Q: What does HSE06 hybrid DFT give for Li2MgSi in F-43m, No. 216?
A: The volume is 15.9 Å³ per atom.

Q: What does r2SCAN+U give for Ba2CrWO6 in I4/mmm, No. 139?
A: The volume is 13.8 Å³ per atom.

Q: What does r2SCAN meta-GGA give for Be2U2TiN5 in C2/m, No. 12?
A: The volume is 10.4 Å³ per atom.

Q: What does rev-vdW-DF2 give for SiTe2 in C222, No. 21?
A: The volume is 33.9 Å³ per atom.

Task: estimate the GGA-PBE result for LiTi2Ni3Sb3 in I-4m2, No. 119.
Answer: volume 17.5 Å³ per atom

Q: What does r2SCAN+U give for Li5Fe4O9 in C2/m, No. 12?
A: The volume is 9.1 Å³ per atom.

Task: estimate the r2SCAN meta-GGA result for ThPdSn in F-43m, No. 216.
Answer: volume 26.0 Å³ per atom

Q: What does GGA-PBE give for UB in Cmcm, No. 63?
A: The volume is 13.7 Å³ per atom.

Experimentally, LiGe2VO6 (P21/c) has a volume of 11.04 Å³/atom (diffraction).
Q: What does r2SCAN+U give for LiGe2VO6 in P-1, No. 2?
A: The volume is 9.4 Å³ per atom.

Experiment gives GdRuSi (P4/nmm) a volume of 19.11 Å³/atom (diffraction).
Task: estimate the r2SCAN meta-GGA result for GdRuSi in P4/nmm, No. 129.
Answer: volume 19.6 Å³ per atom

Task: estimate the r2SCAN+D4 result for O4N3H9S2 in P1, No. 1 (no spin).
Answer: volume 9.8 Å³ per atom

Experimentally, MnPtGa (P63/mmc) has a volume of 15.08 Å³/atom (diffraction).
Q: What does r2SCAN meta-GGA give for MnPtGa in F-43m, No. 216?
A: The volume is 17.7 Å³ per atom.